{"compound": "S1 Se1 Zn2", "space_group": "P3m1", "method": "r²SCAN", "high-frequency dielectric constant": 5.84, "ionic dielectric constant": 3.08, "n": 2.42, "birefringence magnitude": 0.020, "sub-bandgap reflectance": 0.172, "electronic polarizability [Å³ per formula unit]": 12.5}
{"compound": "tetragonal BFO", "experimental value": "BiFeO3 (R3c): refractive index = 2.6 (film, at 635 nm, approximate, on quartz, grown at 700 °C, transmission); BiFeO3 (R3c): size of the birefringence = 0.34 (at 550 nm, optically negative, 297 K, retardation measured on an oblique cut)", "method": "HSE", "high-frequency dielectric constant": 5.82, "n": 2.41, "birefringence magnitude": 0.080, "sub-bandgap reflectance": 0.171, "electronic polarizability [Å³ per formula unit]": 9.76}
{"compound": "Ga1 O6 Te1 Y1", "space_group": "P-31c", "method": "r²SCAN", "high-frequency dielectric constant": 3.63, "ionic dielectric constant": 8.76, "n": 1.91, "birefringence magnitude": 0.077, "sub-bandgap reflectance": 0.097, "electronic polarizability [Å³ per formula unit]": 12.3}
{"compound": "Ca5TeSe4", "space_group": "I4/m", "method": "HSE", "high-frequency dielectric constant": 5.17, "n": 2.27, "birefringence magnitude": 0.000, "sub-bandgap reflectance": 0.151, "electronic polarizability [Å³ per formula unit]": 37.5}